Q: What does r2SCAN+D3(BJ)-ATM give for P substituting for Se in Cd6S5Se [P3m1] (1 in 4) (remark: doubtful: the moment doesn't fit the electron count, so bands are partly filled on this k-mesh)?
A: The net spin magnetisation per cell is 0.778 μ_B and the maximum atom-resolved spin moment is 0.240 μ_B.

Q: What does r²SCAN give for the point defect V_Fe^0 in CuAl2-type iron hemiboride (24-atom simulation cell)?
A: The DOS near EF (about ±0.4 eV) is 0.453 states/eV per atom, the spin polarisation near the Fermi level is -41.15 %, the net spin magnetisation per cell is 34.81 μ_B and the maximum atom-resolved spin moment is 2.654 μ_B.

Task: estimate the WC result for a thin (001)-oriented layer of TiC (titanium(IV) carbide) (approximately 9 Å thick, with Hf on the outermost Ti sites).
Answer: work function 3.8 eV

Task: estimate the PBE+D3(BJ) result for the point defect V_Ga^0 (site 1 of 4) in ordered GaSe0.25S0.75 [P3m1] (relative to the pure elements, supercell of 32 atoms).
Answer: E_f 2.7 eV

Task: estimate the GGA-PBEsol result for ordered Cs0.25Rb0.75O [C2].
Answer: atomic volume 23 A^3/atom

Task: estimate the PBEsol+D3(BJ) result for a 2D form of 4H-stannic sulfide (3 ML).
Answer: cleavage energy 0.6 J/m2

Task: estimate the PBE+D3(BJ) result for Br substituting for Cl in Rb2SbCl6 [Fm-3m] (1 in 24) (remark: doubtful: it includes the strain energy of another functional's geometry).
Answer: energy of substitution 0.2 eV

Q: What does SevenNet-0 (machine-learned potential) give for In2AlGaP2As2 [Pm]?
A: The G_Hill is 25.11 GPa, the polycrystalline Young's modulus (Hill) is 66.01 GPa and the InGaPAs–InAlPAs mixing energy (Pmn21 endmembers as reference) is -1.635 meV atom⁻¹.

Q: What does GGA-PBE give for CoFe3 [P4/mmm]?
A: The DOS near EF (about ±0.2 eV) is 0.649 states/eV per atom, the mean Fermi velocity ⟨vF⟩ is 3.122 10⁵ m/s, the spin polarisation near the Fermi level is 9.45 % and the maximum atom-resolved spin moment is 2.559 μ_B.

Task: estimate the rev-vdW-DF2 result for a 2D form of FeCl3 (iron trichloride) [P312] (thickness 1 layer).
Answer: conduction band minimum below the vacuum level 7.0 eV

Q: What does GGA-PBE give for Sn substituting for Si in 1H-CaAlSi [P-6m2] (1 in 8)?
A: The DOS near EF (about ±0.4 eV) is 0.359 states/eV per atom.

Task: estimate the MACE-MPA-0 (machine-learned potential) result for the (11-20) surface of MgCdTe2 [R3m] (9.3 Å film).
Answer: surface energy 0.2 J/m2

Task: estimate the WC result for a (010)-oriented surface of K2PbSiTe4 [C2/m] (thickness t = 10.5 Å).
Answer: calculated band gap 0.0 eV

Task: estimate the GGA-PBE result for the point defect V_Ti^0 in TiPdSi2 [Pmc2_1] (relative to the pure elements, supercell of 32 atoms) (remark: doubtful: it includes the strain energy of another functional's geometry).
Answer: E_f 1.4 eV

Task: estimate the LDA result for the (100) surface of YNi2Ge2 [I4/mmm] (8.1 Å film).
Answer: calculated band gap 0.0 eV

Q: What does GGA-PBEsol give for a (10-10)-oriented surface of ordered PbS0.5Se0.5 [R-3m] (thickness t = 3.7 Å)?
A: The surface energy is 0.5 J/m2.

Task: estimate the HSE06+D3(BJ) result for a 2D form of GaAlO3 [R3m] (thickness 1 layer).
Answer: calculated band gap 3.1 eV
In the lab, GaAlO3 (alloy, R-3c) shows a band gap of 6.45 eV (film, XPS energy-loss onset).

Task: estimate the PBE+D3(BJ) result for the point defect Br_Se (site 2 of 4) in ordered W0.75Mo0.25Se2 [Pmm2] (substitution level 1/16).
Answer: unit-cell edge length a 3.270 Å, lattice parameter b 12.77 Å, c-axis length 5.664 Å, ⟨d⟩ from the doped site to its 3 NNs 2.622 Å and relative variation of the volume per atom -0.329 %

Q: What does GGA-PBE give for the point defect Al_Si (site 6 of 7) in ordered Ge0.3Si0.7 [Cm] (substitution level 1/21)?
A: The unit-cell edge length a is 6.836 Å, the lattice parameter b is 3.950 Å, the c-axis length is 16.18 Å, the ⟨d⟩ from the doped site to its 4 NNs is 2.456 Å and the relative variation of the volume per atom is 0.841 %.

Task: estimate the GGA-PBEsol result for the point defect V_Cu^0 (site 1 of 2) in Cu2ZnPbS4 [I-4] (32-atom simulation cell).
Answer: mean outward relaxation of the nearest neighbours around the defect -0.043 Å and displacement d_max of the most displaced host atom 0.081 Å

Task: estimate the LDA result for ScAlO3 (scandium orthoaluminate) [R-3].
Answer: electron effective mass m* 2.49 m_0

Q: What does GGA-PBEsol give for a (11-20)-oriented surface of KCaCO3F [P-6m2] (thickness t = 10.2 Å)?
A: The calculated band gap is 4.1 eV.

Q: What does GGA-PBEsol give for PbCdSeTe [R3m] (remark: without LO-TO splitting)?
A: The maximum zone-center phonon frequency (no LO-TO splitting) is 131 1/cm.

Task: estimate the GGA-PBE result for a neutral Sb-on-Te antisite in LiSbTe2 [R-3m] (under -1% of biaxial strain in the (0001) plane (on the ordered crystal's own axes), 28-atom cell).
Answer: mean outward relaxation of the nearest neighbours around the defect 0.010 Å and displacement d_max of the most displaced host atom 0.147 Å

Q: What does GGA-PBE give for Hf3Sn3N8 [R-3m] (remark: doubtful: the gap is so narrow that the bands may be crossed or inverted)?
A: The calculated band gap is 0.1 eV.

Q: What does r²SCAN give for a thin (11-20)-oriented layer of CoPt (parent-cubic {110} orientation, with a thickness of about 8 Å)?
A: The magnetic moment is 1.2 μB/atom.

Task: estimate the r2SCAN+D4 result for a (100)-oriented surface of Cd2ZnS2Se [I-4m2] (thickness t = 8.1 Å).
Answer: IP 6.0 eV

Task: estimate the PBE+D3(BJ) result for the point defect Ta_Hf in HfNbS4 [P-3m1] (substitution level 1/4) (remark: doubtful).
Answer: DOS near EF (about ±0.4 eV) 0.409 states/eV per atom

Task: estimate the GGA-PBEsol result for α′-FeCo.
Answer: maximum atom-resolved spin moment 2.755 μ_B, ħω_p (directional average) 6.507 eV and ρ0λ averaged over transport directions 7.378 10⁻¹⁶ Ω m²
Experiment gives it an ordered moment of 2.8 μB (for Fe, ordered alloy, approximate, neutron diffraction and magnetization).

Task: estimate the revPBE result for a (110)-oriented surface of B2 NiMn [Pm-3m] (thickness t = 8.1 Å).
Answer: magnetic moment 2.2 μB/atom

Task: estimate the GGA-PBEsol result for S substituting for C in HfC [I4/mmm] (under +1% of biaxial strain in the (001) plane, 1 in 16).
Answer: DOS near EF (about ±0.4 eV) 0.173 states/eV per atom

Q: What does SevenNet-l3i5 (machine-learned potential) give for GeCSi8 [P1]?
A: The GeSi4–CSi4 mixing energy (Cm endmembers as reference) is 57.95 meV atom⁻¹.